Task: estimate the LAK result for cubic Laves phase LaAl2 (Fd-3m, cubic).
Answer: a 8.193 Å
When it is measured, a = 8.13 Å (MgCu2 type).

Task: estimate the r2SCAN+D4 result for NdGaO3 (Pnma).
Answer: a 5.499 Å, unit-cell parameter b 7.702 Å and unit-cell edge length c 5.423 Å
When it is measured, a = 3.841 Å (perovskite, pseudocubic lattice parameter, on the paper's own axes).

Task: estimate the BEEF-vdW result for NaAsSe2 (Pbca).
Answer: a 5.978 Å, unit-cell parameter b 24.880 Å and unit-cell edge length c 12.177 Å
Measurements on it find a = 5.83, b = 24.27, c = 11.82 Å (diffraction, on the paper's own axes).

Task: estimate the rVV10 result for Cs2Hg3S4 (Ibam, orthorhombic).
Answer: a 6.346 Å, unit-cell parameter b 11.855 Å and unit-cell edge length c 14.402 Å
Experimentally, it has a = 6.278, b = 11.601, c = 14.431 Å (293 K, diffraction, on the paper's own axes).